DFT-PBE predicts that cubic BaTiO3 (space group Pm-3m) has an average volume per atom of 13.1 A^3/atom. Experiment gives it a volume of 12.89 Å³/atom (diffraction).